Simulation summary

SevenNet-0 (machine-learned potential) gives Ge1 Sn1 V6 (No. 200) (+3% biaxial strain in the (001) plane) a volume per atom of 14.8 Å³/atom.
PBEsol gives Ge3 Si2 Sn1 (No. 156) (+1.6% uniaxial strain along [1-100]) a length of lattice vector a of 4.098 Å, a cell length c of 9.959 Å, a theoretical density of 4.551 g/cm3, a mean NN distance of 2.456 Å, a shortest Ge–X distance (X in the first shell) of 2.393 Å and a longest Ge–neighbour distance in the first coordination sphere of 2.566 Å.
PBEsol predicts that Cd4CuGaO6 (P2/m) (at 3 GPa) has a volume per atom of 11.8 Å³/atom.
AM05 predicts that calcite-type indium borate has an effective mass of electrons of 0.44 m₀.
PBE gives IrSi (iridium monosilicide) (No. 198) a lowest zone-center optical phonon frequency (negative if imaginary) of 111.6 1/cm.
revPBE predicts that CsCl-type RhZr (on the lattice of CuZr) has a D(E) averaged from about 0.2 eV below to about 0.2 eV above E_F of 0.949 states/eV per atom and an average v_F of 5.485 10⁵ m/s.
PBE predicts that BaO (Fm-3m) (on the lattice of SrO) has a mean NN distance of 2.603 Å and a mean distance between the barium site and the 6 closest atoms of 2.603 Å.
WC predicts that Co4 Ir1 Pd1 Pt2 (No. 10) (remark: doubtful: it includes the strain energy of another functional's geometry) has an E_form of 0.05 eV per atom.
rev-vdW-DF2 gives Al1 Fe1 O6 Ti2 (No. 25) (remark: doubtful) a largest on-site spin moment of 3.504 μB.
PBE predicts that Co1 Mn1 Pd2 (No. 47) (+1% uniaxial strain along [001], other dimensions held) has a mean NN distance of 2.693 Å, a shortest Mn–X distance (X in the first shell) of 2.719 Å and a longest Mn–neighbour distance in the first coordination sphere of 2.768 Å.
Measurements on LiCl (Fm-3m) find a highest zone-centre phonon of 201 cm⁻¹ (film, far-infrared transmission). PBE gives rock-salt LiCl (Fm-3m) (-2% uniaxial strain along [111]) (remark: without LO-TO splitting) a highest phonon wavenumber at q = 0 (without LO–TO splitting) of 187 1/cm.
PBE predicts that Al2 Ba1 Hf1 O6 (No. 44) has a theoretical density of 6.867 g/cm3, a mean NN distance of 2.002 Å, a length of lattice vector a of 5.537 Å, a cell parameter along the b axis of 7.596 Å, a cell length c of 5.356 Å and a mean distance between the hafnium site and the 5 closest atoms of 2.119 Å.
LDA gives Mg1 S3 Zn2 (No. 156) (+3% biaxial strain in the (0001) plane, other dimensions held) a lowest zone-center optical phonon frequency (negative if imaginary) of 64.23 1/cm.
revPBE predicts that InBP2 (P3m1) has a volume per atom of 18.7 Å³/atom.
PBE gives Ag3 Co3 Sn2 (No. 160) (no spin) a length of lattice vector a of 4.385 Å, a cell length c of 23.56 Å, a theoretical density of 9.368 g/cm3 and a mean NN distance of 2.597 Å.
PBEsol predicts that As1 Nb4 P3 (No. 25) (-0.75% uniaxial strain along [010]) has a strain energy of 0.725 meV per atom and an applied uniaxial stress (σ > 0 for tension) of -1.798 GPa.